DFT-PBE predicts that TiMo2RuCN in Imm2 (1 + 1 superlattice) has a N(E) within ~0.4 eV of EF of 0.558 states/eV per atom.
WC gives Cd₃ZnS₂Te₂ in Pm, #6 (remark: doubtful: the gap is so narrow that the bands may be inverted) a harmonic average of the effective mass of holes over crystal directions of 0.148 mₑ.
GFN1-xTB (tight binding) predicts that ordered Si₀.₅Ge₀.₅ in I4̄m2, #119 (m/n superlattice, m = 3, n = 3) has a mean atomic volume of 23.1 Å3/atom.
optB86b-vdW gives ordered W₀.₅Mo₀.₅S₂ in P6̄m2, #187 a computed VBM–CBM gap of 0.91 eV. Experimentally, W0.5Mo0.5S2 (alloy, P63/mmc) has a band gap of 1.4 eV (photoluminescence at ambient conditions).
DFT (LDA) gives an atomically thin sheet of WSe₂ (tungsten(IV) selenide) (parallel bilayer, Se-on-W stacking) a computed minimum direct band gap of 1.550 eV.
DFT-PBEsol gives Co2NiPdGeSi3 in Pm (2 + 2 superlattice) a N(E) within ~0.4 eV of EF of 0.335 states/eV per atom.
PET-OMat-S (machine-learned potential) gives NiPd in P3̄m1, #164 (m/n superlattice, m = 2, n = 2) a compression modulus of 176 GPa.
SCAN gives a sheet of CdCl2 (two layers, parallel, Cl over a deeper Cl) an electron affinity χ of 4.06 eV.
DFT-PBE gives Cs₂PtC₂ in P3̄m1, #164 a mean atomic volume of 30.2 Å3/atom. Experimentally, it has a volume of 28.71 Å³/atom (diffraction).
PBE+D3(BJ) gives an atomically thin sheet of Sb₂Te₃ (antimony tritelluride) a length of lattice vector a of 4.239 Å, a ⟨dNN⟩ of 3.024 Å and a thickness d from the bottommost to the topmost atom of 7.406 Å.
DFT-PBEsol predicts that CsSnBrI₂ perovskite in P4/mmm, #123 has a second-order elastic constant C44 of 4.86 GPa.
DFT-PBEsol predicts that CoNiP₂ in P3̄m1, #164 has a computed VBM–CBM gap of 0.00 eV.